Calculated properties

We ran vdW-DF-cx on Sr3SSe2 (Immm) and found that its V/N is 29.2 A^3/atom. We ran GFN1-xTB (tight binding) on InAl2P3 (Cc) and found that its V/N is 23.0 A^3/atom. When aluminium antimonate (Cmmm) is calculated with SOGGA11, the V/N is 10.5 A^3/atom. When Sc2O3 (P-421c) is calculated with r²SCAN, the V/N is 14.3 A^3/atom. Experimentally, Sc2O3 (Ia-3) has a volume of 11.80 Å³/atom (diffraction). When Mg4Ag3Ga (P4/mmm) is calculated with SevenNet-l3i5 (machine-learned potential), the V/N is 18.8 A^3/atom. When titanium monosulphide (P-62m) is calculated with LDA, the V/N is 15.9 A^3/atom. Experiment gives TiS (R-3m) a volume of 14.86 Å³/atom (diffraction). When Ba2STe (P4/mmm) is calculated with WC, the V/N is 37.3 A^3/atom. We ran mBEEF on Rb2Na2HgAs2 (R-3m) and found that its V/N is 36.0 A^3/atom. When W3Te4 (P63/m) (-1.5% uniaxial strain along [1-100]) is calculated with SOGGA, the V/N is 22.7 A^3/atom. We ran PET-OMAD-S (machine-learned potential) on CdHg2Zn2Te5 (R3m) and found that its V/N is 31.9 A^3/atom. When W2SnS4Se2 (P3m1) is calculated with r²SCAN+rVV10, the V/N is 20.4 A^3/atom. We ran r²SCAN+rVV10 on D019 WCo3 (P63/mmc) (-1% biaxial strain in the (0001) plane) and found that its V/N is 11.1 A^3/atom. Experimentally, unstrained WCo3 (P63/mmc) has a volume of 11.69 Å³/atom (diffraction). When L12 CrPt3 (-0.75% biaxial strain in the (001) plane) is calculated with BEEF-vdW, the V/N is 15.2 A^3/atom. Measurements on unstrained CrPt3 (Pm-3m) find a volume of 14.52 Å³/atom (diffraction). We ran MACE-MPA-0 (machine-learned potential) on Sb3O4Br (P4/mmm) and found that its V/N is 17.0 A^3/atom. When BaSbAsO6 (P312) (at 4 GPa) is calculated with LDA, the V/N is 13.7 A^3/atom. We ran HSE12s+SOC on ZrNiZnAl (P-3m1) and found that its V/N is 15.7 A^3/atom. We ran r²SCAN on CdSnSiO5 (C2/c) (-2.4% uniaxial strain along [001]) and found that its V/N is 12.0 A^3/atom. We ran r²SCAN on BaMn2SbAs (I4mm) (remark: not the ground state; doubtful: it relaxed to a cell whose proportions differ from the given one's by over 8%) and found that its V/N is 26.4 A^3/atom. When LaYMn2Ru2P4 (C222) is calculated with MACE-MPA-0 (machine-learned potential), the V/N is 15.7 A^3/atom. We ran HSE06 on Pt3Au5 (R-3m) and found that its V/N is 16.6 A^3/atom. When Fr2BaSrF6 (Fm-3m) is calculated with PET-MAD-S 1.6 (machine-learned potential), the V/N is 24.2 A^3/atom. When Y2ZrZn (P4mm) is calculated with vdW-DF3-opt2, the V/N is 24.4 A^3/atom. We ran vdW-DF3-opt2 on HfNb3S8 (C2/m) and found that its V/N is 19.5 A^3/atom. When SrTe2 (I4/mcm) is calculated with r²SCAN-L, the V/N is 35.0 A^3/atom. When Ag2B (Immm) is calculated with HSE06, the V/N is 14.7 A^3/atom. When PdGeS4 (P2/m) (at 4 GPa) is calculated with vdW-DF-C09, the V/N is 17.4 A^3/atom. We ran BLYP on K3RbAg2Bi2 (Pm) and found that its V/N is 39.3 A^3/atom. We ran WC on zinc aluminate spinel (Fd-3m) and found that its V/N is 9.6 A^3/atom. When it is measured, the volume is 9.44 Å³/atom (diffraction). When CaPbZr2O6 (Imm2) is calculated with HSE06, the V/N is 13.5 A^3/atom. We ran HSE06 on NiCu2 (P-3m1) and found that its V/N is 11.3 A^3/atom. We ran r²SCAN on β-copper aluminum dioxide and found that its V/N is 11.0 A^3/atom. As measured, CuAlO2 (R-3m) has a volume of 10.04 Å³/atom (diffraction). When Ca2P (I41/amd) is calculated with GAM, the V/N is 33.7 A^3/atom.